L21 Fe2CoGa (Fm-3m): theory against experiment

### Lattice constant a
| source | value | notes |
|---|---|---|
| DFT (PBE) | 5.765 Å | calculated |
| expt. | 5.767 Å | L2_1 |

### Net moment
| source | value | notes |
|---|---|---|
| DFT (PBE) | 1.518 μB/atom | calculated |
| DFT (r2SCAN) | 1.798 μB/atom | calculated |
| WC | 1.493 μB/atom | calculated |
| PW91 | 1.592 μB/atom | calculated |
| expt. | 1.27 μB | saturation moment per atom, L2_1 |

### Volume
| source | value | notes |
|---|---|---|
| PET-OMat-S (machine-learned potential) | 11.93 Å³/atom | calculated |
| DFT (r2SCAN) | 12.07 Å³/atom | calculated |
| DFT (PBE) | 11.97 Å³/atom | calculated |
| expt. | 11.99 Å³/atom | diffraction |